DFT results

Task: estimate the r²SCAN result for LaBi₂O₄Br in P4/mmm.
Answer: volume 18.6 Å³/atom

Q: What does r²SCAN give for intermetallic Sc₄Ir₃Ga in P4/mmm?
A: The volume is 17.0 Å³/atom.

Q: What does r²SCAN give for Ti2(PO4)2(SO4) in Cc?
A: The volume is 13.4 Å³/atom.

Task: estimate the r²SCAN result for intermetallic VMo₇ in P4/mmm.
Answer: volume 15.3 Å³/atom

Experimentally, LaScO3 (Pnma) has a volume of 13.31 Å³/atom (diffraction).
Q: What does r²SCAN give for LaScO3 in P63/mmc?
A: The volume is 15.1 Å³/atom.

Task: estimate the r²SCAN result for Nb₂MoGe₆ (niobium molybdenum germanide) in C222.
Answer: volume 15.8 Å³/atom

Q: What does r²SCAN+U give for Fr₂Np₃O₈(TeO₃)₂ in P1̄?
A: The volume is 20.1 Å³/atom.

Q: What does r²SCAN give for intermetallic NiAu₆Zn₃ in P2₁/m?
A: The volume is 15.7 Å³/atom.

Q: What does r²SCAN give for VMo₂C₂ (vanadium molybdenum carbide) in R3̄m?
A: The volume is 11.0 Å³/atom.

Q: What does r²SCAN give for intermetallic Mg₂Ni₃Rh in P6₃/mmc?
A: The volume is 13.5 Å³/atom.

Q: What does r²SCAN give for Hf₄GeP₇ in Pm?
A: The volume is 16.6 Å³/atom.

Q: What does r²SCAN+rVV10 give for AgIn₂Te₃ (silver indium telluride) in Imm2?
A: The volume is 33.9 Å³/atom.

Task: estimate the r²SCAN result for intermetallic Pd₂Cu₅Ag in I4/mmm.
Answer: volume 13.1 Å³/atom

Task: estimate the r²SCAN+U+rVV10 result for CsFeInCl₆ (cesium iron indium chloride) in C2.
Answer: volume 31.5 Å³/atom

In the lab, CaCuSiO4·H2O (P21/c) shows a volume of 10.56 Å³/atom (diffraction).
Task: estimate the r²SCAN+U result for stringhamite (CaCuSiO₄·H₂O).
Answer: volume 10.5 Å³/atom

Q: What does r²SCAN give for RbAgGeF₆ in P312?
A: The volume is 18.2 Å³/atom.